F$_{4}$FeMg$_{2}$O [#63] | PBE+U | largest single-site spin moment (m$_{max}$) 3.760 μB
AlGdO$_{3}$ [#156] | PBE+U | magnetic moment 1.40 μB/atom
L10 CoPt | PBE | atomic volume 13.5 Å3/atom; vs observed: volume 13.34 Å³/atom (diffraction)
Co$_{2}$Fe$_{3}$Pt [#10], +0.75% biaxial strain in the (001) plane | PBE | magnetic moment 1.98 μB/atom